Simulation summary

Calculations on Li2TaNbO6 (space group R-3, no. 148) (-1.2% biaxial strain in the (0001) plane) with PBEsol0 yield a calculated smallest direct gap of 5.198 eV.
With PBE+D3(BJ), we obtain for β-GaSe (space group P63/mmc) a calculated smallest direct gap of 0.844 eV. When it is measured, the smallest direct gap is 1.97 eV (powder, diffuse reflectance).
With RPBE, we obtain for In2Ga2AlAs5 (space group Cm, no. 8) (on the lattice of In2Ga2AlP5) a calculated smallest direct gap of 0.722 eV.
Calculations on CdHg2Zn2Te5 (space group Imm2) (+0.75% uniaxial strain along [100]) with r2SCANh yield a calculated smallest direct gap of 1.054 eV.
Calculations on chalcopyrite CdSiAs2 with PBEsol+D3(BJ) yield a calculated smallest direct gap of 0.584 eV. When CdSiAs2 (I-42d) is measured, the band gap is 1.55 eV (chalcopyrite, 298 K, direct).
With r2SCANh, we obtain for MgZn3O4 (space group P3m1, no. 156) a calculated smallest direct gap of 2.579 eV. As measured, Mg0.25Zn0.75O (alloy, wurtzite, P63mc) has a band gap of 3.8 eV (film, 300 K, optical absorption).
Calculations on 3C-SiC (space group F-43m) with DFT-PBE yield a calculated smallest direct gap of 4.549 eV. Experiment gives it a smallest direct gap of 6.0 eV (cubic, 300 K).
With DFT-PBE, we obtain for PbTiO3 (space group Amm2) (-1% biaxial strain in the (100) plane) a calculated smallest direct gap of 2.564 eV.
With LDA (VWN), we obtain for CuP2 (space group P21/c, no. 14) a calculated smallest direct gap of 0.816 eV.
Calculations on Sn2GeSiO8 (space group Pm, no. 6) (+1.5% biaxial strain in the (001) plane) with DFT-PBEsol yield a calculated smallest direct gap of 1.314 eV.
Calculations on SnO (space group Pmn21) with HSE03 yield a calculated smallest direct gap of 2.602 eV. Experimentally, SnO (P4/nmm) has a smallest direct gap of 2.5 eV.
Calculations on SrAl2HfO6 (space group R32, no. 155) (at 8 GPa) with mBJ yield a calculated smallest direct gap of 5.305 eV.
Calculations on InGa2P2As (space group P3m1, no. 156) with DFT-r2SCAN yield a calculated smallest direct gap of 0.651 eV.
Calculations on wurtzite GaP (space group P63mc) with PBE0 yield a calculated smallest direct gap of 2.908 eV. In the lab, GaP (P63mc) shows a band gap of 2.19 eV (nanostructure, film, 10 K, photoluminescence excitation).
With PBE0@PBE, we obtain for Cd5ZnS6 (space group R3, no. 146) (-2% biaxial strain in the (0001) plane) a calculated smallest direct gap of 2.927 eV.
With DFT-r2SCAN, we obtain for a sheet of Bi3SbTe6 (+3% biaxial strain in its plane) a calculated smallest direct gap of 1.263 eV.
Calculations on Sr2ZrHfO6 (space group P4/mmm, no. 123) with DFT-PBEsol yield a calculated smallest direct gap of 3.530 eV.
With DFT-HSE06, we obtain for Ga2AlSbAs2 (space group P3m1, no. 156) a calculated smallest direct gap of 0.505 eV.
With DFT-HSE06, we obtain for 1T-SnSe2 (space group P-3m1, no. 164) a calculated smallest direct gap of 1.568 eV. Experimentally, SnSe2 (P-3m1) has a smallest direct gap of 1.62 eV (CdI2 type, single crystal, 300 K, forbidden direct transitions, optical absorption edge).
With HSE06@PBE, we obtain for Na4Cl3Br (space group Pmmm, no. 47) a calculated smallest direct gap of 4.814 eV.
Calculations on Mo4SeS7 (space group Cm, no. 8) (+2.25% biaxial strain in the (001) plane, other dimensions held) with GFN1-xTB (tight binding) (remark: doubtful: it relaxed to a cell whose proportions differ from the given one's by over 8%) yield a calculated smallest direct gap of 0.991 eV.
With DFT (LDA), we obtain for CdSnO2 (space group P4mm) a calculated smallest direct gap of 1.049 eV.
With MS2, we obtain for InAlO3 (space group Cm, no. 8) a calculated smallest direct gap of 2.360 eV.
With rSCAN, we obtain for Sn2SSe (space group P4/mmm, no. 123) (remark: doubtful: the gap is so narrow that the bands may be crossed or inverted) a calculated smallest direct gap of 0.100 eV.